Simulation summary

Q: What does GGA-PBEsol give for Bi3ScO6 in P3m1, no. 156?
A: The V/N is 14 Å^3/atom.

Task: estimate the GGA-PBE result for SrZrNi4Si4 in P4mm, no. 99.
Answer: V/N 15 Å^3/atom

Task: estimate the GGA-PBEsol result for CoNi3GeSi3 in Pm (at 1.5 GPa).
Answer: V/N 12 Å^3/atom

Task: estimate the r²SCAN result for zincblende magnesium telluride.
Answer: V/N 34 Å^3/atom
Measurements on MgTe (P63mc) find a volume of 32.42 Å³/atom (diffraction).

Task: estimate the EAM (force field) result for PtAu in P-6m2, no. 187 (remark: doubtful: it relaxed to a cell whose proportions differ from the given one's by over 8%).
Answer: V/N 17 Å^3/atom

Q: What does PET-OMAD-S+D3(BJ) (machine-learned potential) give for LaLuAl2O6 in P4/mmm, no. 123 (under 2 GPa)?
A: The V/N is 10 Å^3/atom.

Q: What does GGA-PBE give for Ba3Cd2As4 in C2/m, no. 12 (biaxially strained by +0.5% in the (100) plane)?
A: The V/N is 31 Å^3/atom.
As measured, unstrained Ba3Cd2As4 (C2/m) has a volume of 29.56 Å³/atom (296 K, diffraction).

Task: estimate the MACE-MPA-0 (machine-learned potential) result for LaAuAl3 in I4mm (at 1.5 GPa).
Answer: V/N 21 Å^3/atom

Task: estimate the GGA-PBEsol result for MgSc2V2Cd in Cmmm (+1.6% biaxial strain in the (001) plane).
Answer: V/N 19 Å^3/atom

Task: estimate the GGA-PBEsol result for D03 Fe3Ga.
Answer: V/N 12 Å^3/atom
Experiment gives Fe3Ga (Pm-3m) a volume of 12.67 Å³/atom (diffraction).

Task: estimate the r²SCAN result for ordered W0.5Mo0.5O3 in P4/mmm, no. 123.
Answer: V/N 14 Å^3/atom

Q: What does PET-OMAD-S (machine-learned potential) give for TaW5CN5 in P3m1, no. 156?
A: The V/N is 10 Å^3/atom.